## rhombohedral Zn₄Cd₃Se₇ [R3m], -1% equibiaxial strain in (0001)
r2SCAN meta-GGA results
remark: without LO-TO splitting
highest-frequency Γ mode without LO–TO splitting: 242 1/cm

## half-Heusler ScAuSn [F-43m], at 3 GPa
DFT (PBEsol) results
remark: without LO-TO splitting
highest-frequency Γ mode without LO–TO splitting: 220 1/cm

## rhombohedral Au₃NiMg₂ [R3̄m]
PET-OMat-S (machine-learned potential) results
remark: without LO-TO splitting
highest-frequency Γ mode without LO–TO splitting: 272 1/cm

## trigonal TaFeCSe₂ [P3m1]
HSE06+D3(BJ) results
remark: without LO-TO splitting
highest-frequency Γ mode without LO–TO splitting: 696 1/cm

## monoclinic BiScKCsS₄ [P2/m]
DFT (PBEsol) results
remark: without LO-TO splitting
highest-frequency Γ mode without LO–TO splitting: 276 1/cm

## rhombohedral In₅NP₂As₂ [R3m], at 2 GPa
DFT (PBEsol) results
remark: without LO-TO splitting
highest-frequency Γ mode without LO–TO splitting: 506 1/cm

## monoclinic HfCaNa₂Te₄ [P2/m], -0.8% equibiaxial strain in (001)
DFT (PBEsol) results
remark: without LO-TO splitting
highest-frequency Γ mode without LO–TO splitting: 210 1/cm

## rhombohedral SnZr₂N [R3̄m]
PET-MAD-S 1.6 (machine-learned potential) results
remark: without LO-TO splitting
highest-frequency Γ mode without LO–TO splitting: 456 1/cm

## tetragonal Ga₂AgLiTe₄ [I4̄], +2.4% strain applied along the [110] axis
PET-OMat-S (machine-learned potential) results
remark: without LO-TO splitting
highest-frequency Γ mode without LO–TO splitting: 294 1/cm

## trigonal CoCa₂O₃ [P3̄m1]
HSE06 hybrid DFT results
remark: without LO-TO splitting
highest-frequency Γ mode without LO–TO splitting: 541 1/cm

## monoclinic PtV₅ [C2/m], at the lattice parameters of Ta₅Pt
PET-MAD-S 1.6 (machine-learned potential) results
remark: without LO-TO splitting
highest-frequency Γ mode without LO–TO splitting: 244 1/cm

## ScZr3C [Pm-3m]
r2SCAN meta-GGA results
remark: without LO-TO splitting
highest-frequency Γ mode without LO–TO splitting: 498 1/cm

## monoclinic MoWNb₂C₄ [Cm]
PET-OMat-S (machine-learned potential) results
remark: without LO-TO splitting
highest-frequency Γ mode without LO–TO splitting: 635 1/cm

## monoclinic SnZnCu₂SeTe₃ [Cm]
r2SCAN meta-GGA results
remark: without LO-TO splitting
highest-frequency Γ mode without LO–TO splitting: 203 1/cm

## 3R-TaSe2 [R3m]
BEEF-vdW results
remark: without LO-TO splitting
highest-frequency Γ mode without LO–TO splitting: 246 1/cm

## orthorhombic ZnHgCd₂S₄ [Amm2]
DFT (PBEsol) results
remark: without LO-TO splitting
highest-frequency Γ mode without LO–TO splitting: 307 1/cm

## tetragonal AlFeLa₂O₆ [I4/m], +3% (001) biaxial strain, out-of-plane dimension fixed
HSE06 hybrid DFT results
remark: not the ground state; without LO-TO splitting
highest-frequency Γ mode without LO–TO splitting: 700 1/cm

## chalcopyrite ZnGeAs2 [I-42d], +1.2% biaxial strain in the (001) plane
PET-OMAD-S (machine-learned potential) results
remark: without LO-TO splitting
highest-frequency Γ mode without LO–TO splitting: 262 1/cm
measured: unstrained ZnGeAs2 (I-42d): highest zone-centre phonon 276 cm⁻¹ (room-temperature micro-Raman)

## orthorhombic YCaC₄ [Cmmm]
r2SCAN meta-GGA results
remark: without LO-TO splitting
highest-frequency Γ mode without LO–TO splitting: 1817 1/cm

## orthorhombic ScNaH₄ [Cmcm]
GAM results
remark: without LO-TO splitting
highest-frequency Γ mode without LO–TO splitting: 1406 1/cm

## tetragonal AlNiCo₂ [P4/mmm]
DFT (PBEsol) results
remark: without LO-TO splitting
highest-frequency Γ mode without LO–TO splitting: 357 1/cm

## tetragonal HfZr₃CN₃ [I4mm]
MACE-MPA-0 (machine-learned potential) results
remark: without LO-TO splitting
highest-frequency Γ mode without LO–TO splitting: 505 1/cm

## tetragonal Ag₂CaGe₂ [I4/mmm], +2% strain applied along the [110] axis
WC results
remark: without LO-TO splitting
highest-frequency Γ mode without LO–TO splitting: 267 1/cm

## tetragonal PtHf₂H₂ [I4/mmm]
HSE06 hybrid DFT results
remark: without LO-TO splitting
highest-frequency Γ mode without LO–TO splitting: 1184 1/cm